Q: What does PBEsol+DMFT give for Ni3Sb (Pm-3m)?
A: The highest long-lived on-site d-electron moment in the paramagnetic (PM) phase is 0.093 μ_B, the maximum instantaneous local moment of a d shell is 0.982 μ_B and the ratio of the quasiparticle effective mass to the band mass is 1.489.

Q: What does HSEsol give for TaAuCuZn (F-43m)?
A: The cell volume per atom is 15 Å³ per atom.

Task: estimate the rVV10 result for Zr4S2TeSe5 (P1) (remark: doubtful: it relaxed to a cell whose proportions differ from the given one's by over 8%).
Answer: compression modulus 33 GPa

Task: estimate the r²SCAN result for Ag2HgSnS2Se2 (C2).
Answer: unit-cell parameter a 13.48 Å, b 5.868 Å, cell length c 5.900 Å, ρ 5.972 g/cm^3, mean nearest-neighbor separation 2.508 Å and ∠(a, c) of the conventional cell 115.6 °

Q: What does GGA-PBEsol give for SnCdPb3S5 (R3m)?
A: The elastic stiffness c33 is 91.80 GPa, the elastic stiffness c44 is 37.32 GPa, the isotropic Poisson ratio (VRH) is 0.312, the longitudinal sound speed in the polycrystalline material is 3.803 km s⁻¹, the transverse elastic wave velocity in the polycrystal is 1.988 km s⁻¹ and the elastic-constant Debye temperature T_D is 229.4 K.

Q: What does GGA-PBEsol give for zinc selenide (ZnSe) (ε_[110] = +0.75%, uniaxial)?
A: The cell volume per atom is 22 Å³ per atom.
Experimentally, unstrained ZnSe (F-43m) has a volume of 22.55 Å³/atom (diffraction).

Task: estimate the vdW-DF3-opt1 result for CZTS (Cu2ZnSnS4) (I-4) (ε_biax = +1.2% in the (001) plane).
Answer: cell volume per atom 20 Å³ per atom
Measurements on unstrained Cu2ZnSnS4 (I-4) find a volume of 20.02 Å³/atom (293 K, diffraction).

Q: What does optB88-vdW give for SrRuTeO6 (P312) (at 20 GPa)?
A: The cell volume per atom is 12 Å³ per atom.

Q: What does r2SCAN+rVV10 give for tetradymite-type Sb2SeTe2 (sheared by +6.75% between the [1-100] and [0001] axes) (remark: doubtful: the gap is so narrow that the bands may be crossed or inverted)?
A: The calculated minimum direct band gap is 0.129 eV.
As measured, unstrained Sb2SeTe2 (R-3m) has a band gap of 0.34 eV (296 K, optical transmission).

Task: estimate the SevenNet-l3i5 (machine-learned potential) result for YCuOS (R-3m).
Answer: G_H 46.12 GPa, polycrystalline Young's modulus (Hill) 122.4 GPa, elastic stiffness c11 179.8 GPa, elastic stiffness c12 96.42 GPa, elastic stiffness c13 77.72 GPa and elastic stiffness c33 196.6 GPa

Q: What does LDA+SOC give for Mo3VTa2 (P4/mmm) (cell parameters taken from Ta2NbMo3)?
A: The electronic density of states near the Fermi level (within about 0.2 eV) is 0.744 states/eV per atom.

Task: estimate the N12 result for bismuth antimonate (BiSbO4) (I41/a).
Answer: conduction-band effective mass 0.78 m_e